First-principles data

Within r2SCAN+rVV10, Se$_{5}$SrZn$_{4}$ (P2$_{1}$3, No. 198) is found to have a volume of 23.7 Å³/atom.
Within r2SCAN+rVV10, CdCu$_{2}$S$_{8}$Sn$_{3}$ (P4$_{3}$32, No. 212) (no spin) is found to have a volume of 20.5 Å³/atom.
Within DFT-r2SCAN, N$_{3}$PdZr$_{2}$ (P2$_{1}$/m, No. 11) is found to have a volume of 13.6 Å³/atom.
O$_{12}$Si$_{3}$Sr$_{3}$V$_{2}$ (Ia$\bar{3}$d, No. 230) was studied in r2SCAN+U, where its volume equals 11.8 Å³/atom.
Within DFT-r2SCAN, Co$_{4}$Ni$_{5}$Zn (Cmmm, No. 65) is found to have a volume of 10.8 Å³/atom.
Sr2P2Se6 (P21/c) was studied in DFT-HSE06, where its volume equals 27.5 Å³/atom. Experimentally, Sr2P2Se6 (P21/c) has a volume of 26.68 Å³/atom (diffraction).
BCa$_{8}$Ni$_{15}$O$_{40}$ (P1, No. 1) was studied in r2SCAN+U, where its volume equals 12.8 Å³/atom.
Cr$_{3}$S$_{16}$Ta$_{9}$ (P$\bar{3}$m1, No. 164) was studied in DFT-r2SCAN, where its volume equals 17.4 Å³/atom.
As$_{4}$CsGeNb$_{3}$ (P6/mmm, No. 191) (no spin) was studied in r2SCAN+rVV10, where its volume equals 25.1 Å³/atom.
SeO2 (Pbcm) was studied in DFT-r2SCAN, where its volume equals 14.8 Å³/atom. When SeO2 (P42/mbc) is measured, the volume is 14.65 Å³/atom (173 K, diffraction).
AlAs$_{9}$In$_{8}$ (Cmc2$_{1}$, No. 36) was studied in r2SCAN+rVV10, where its volume equals 27.4 Å³/atom.
AlC$_{3}$Ti$_{2}$W$_{2}$ (P6$_{3}$/mmc, No. 194) was studied in DFT-r2SCAN, where its volume equals 11.6 Å³/atom.
Mg$_{7}$N$_{18}$Ti$_{10}$ (C2, No. 5) was studied in DFT-r2SCAN, where its volume equals 10.0 Å³/atom.
Within r2SCAN+rVV10, CsGe$_{4}$Nb$_{16}$Te$_{16}$ (P4/m, No. 83) is found to have a volume of 28.8 Å³/atom.
Th4Co17Ir3 (P-62m) was studied in DFT-r2SCAN, where its volume equals 14.8 Å³/atom.
AgS (Pnnm, No. 58) was studied in r2SCAN+rVV10, where its volume equals 21.5 Å³/atom.